First-principles data

| Formula | Symmetry | System | Method | Remark | Result | experiment |
|---|---|---|---|---|---|---|
| monoclinic CrFe$_8$Ge$_3$ | C2 | close pair | MACE-MPA-0 (machine-learned potential) | - | binding energy E$_b$ of the defect pair (negative for attraction) -0.066 eV | - |
| monoclinic AlCoCu(100) | P2$_1$/m | 3.8 Å film | DFT-HSE06 | - | computed E$_{gap}$ 0.00 eV | - |
| rhombohedral Ni$_2$O$_6$PbPt | R3 | neutral Li$_\text{i}$ defect, 40-atom cell, from the pure elements | DFT-r2SCAN | - | defect formation energy -1.96 eV | - |
| hexagonal GaZr$_2$ | P6$_3$/mmc | - | PET-MAD-S 1.6 (machine-learned potential) | - | formation energy -0.50 eV per atom | GaZr2 (I4/mcm): formation enthalpy -160.2 kJ/mol (powder, high-temperature direct synthesis calorimetry) |
| tetragonal Al$_2$CaCu$_2$(100) | I4/mmm | 8.3 Å film | HISS | - | computed E$_{gap}$ 0.00 eV | - |
| ZnMoO4 | P2/c | Se substituting for Zn, 1 in 4 | vdW-DF-cx | doubtful: the run may have ended in a false, metastable or unconverged electronic or spin state | net spin magnetic moment per cell 0.048 μB | - |
| orthorhombic Al$_3$Hf$_2$Ti$_2$ | Cmmm | - | DFT-HSE06 | - | computed E$_{gap}$ 0.00 eV | - |
| alpha-RuP4 | P21/c | (010) surface, 9.3 Å film | DFT-r2SCAN | - | IP 5.35 eV | - |
| orthorhombic AsBa$_2$BiCd | Cmc2$_1$ | - | PET-MAD-S 1.6+D3(BJ) (machine-learned potential) | - | bulk modulus K 34 GPa | - |
| chalcopyrite-type CuN$_2$P | - | Pt$_\text{Cu}$ defect, 1 in 8 | DFT-HSE06 | doubtful | computed largest E$_g$ near the Fermi energy 1.593 eV | - |
| cubic Ir$_7$V | Fm$\bar{3}$m | neutral O$_\text{i}$ defect, 32-atom cell | vdW-DF-cx | - | electronic density of states near the Fermi level (within about 0.4 eV) 0.752 states/eV per atom | - |
| monoclinic CoCrP$_2$(001) | P2$_1$/m | 5.8 Å film | DFT-PBEsol | - | work function 5.25 eV | - |